DFT results

- CuCrOS [Pm], neutral O vacancy defect (site 1 of 2), simulation box of 32 atoms: PBEsol mean outward relaxation of the nearest neighbours around the defect -0.146 angstrom, largest displacement magnitude among host-lattice atoms 0.988 angstrom
- CsYCdSe3 [Cmcm], Al replacing Cd, 16.7% Al substitution: r2SCAN calculated max. energy gap near EF 2.664 eV, calculated electronic gap between occupied and empty levels 0.000 eV [experiment: CsYCdSe3 (Cmcm): optical gap = 2.54 eV (for light along the 11.1 Å axis, at an unstated temperature, by optical absorption, on a single crystal)]
- NbSnSeS3 [Pm], nanosheet, 1 layer thick: PBE+D3(BJ) formation energy -0.62 eV per atom
- rocksalt barium monotelluride: HSE06 calculated minimum direct band gap 2.684 eV
- InGaAl2O6 [Cm]: HSE06@PBE calculated max. energy gap near EF 4.483 eV, calculated electronic gap between occupied and empty levels 4.483 eV
- CeFe2Si2 [I4/mmm], (101) surface, 10.9 Å film: LDA (remark: doubtful) average nearest-neighbor distance ⟨dNN⟩ 2.356 angstrom, vertical distance between the film's topmost and bottommost nuclei 9.966 angstrom, shortest nearest-neighbor distance 2.173 angstrom
- MoWP2O10 [P4mm]: r2SCAN formation energy -2.28 eV per atom
- GaAlNAs [P3m1]: PBEsol volume per atom 16.1 Å3/atom
- TaNbW2S8, neutral W vacancy defect in a sheet, simulation box of 36 atoms: PBE electron work function 5.94 eV
- ordered TaAs0.5P0.5 [Imm2], neutral P vacancy defect, 36-atom cell, μi = μi(pure element): PBE defect formation enthalpy ΔHf 4.43 eV
- GeBi2Te4 [R-3m], nanosheet, 1 layer thick: rVV10 calculated minimum direct band gap 1.137 eV [experiment: bulk GeBi2Te4 (R-3m): band gap = 0.18 eV]
- CaMg3F8 [Immm]: PET-MAD-S 1.6+D3(BJ) (machine-learned potential) ΔH_mix relative to MgF2 (P42/mnm) and CaF2 (P42/mnm) 34.31 meV atom⁻¹
- chalcopyrite MgSnAs2, (110) surface plane, film 10.8 angstroms in thickness: HSE06@PBE calculated minimum direct band gap 1.577 eV
- GST-124 (GeSb2Te4), nanosheet: PBEsol unit-cell edge length a 4.193 angstrom, thickness t measured between outermost atomic centres 10.91 angstrom
- niobium oxydiiodide (NbOI2) [C2]: PBE+D3(BJ) calculated Eg 0.75 eV [experiment: NbOI2 (C2): optical gap = 1.74 eV (nanostructure, 100 nm, optical absorption)]
- TaNbAsP [Imm2]: MACE-MPA-0 (machine-learned potential) formation energy -0.75 eV per atom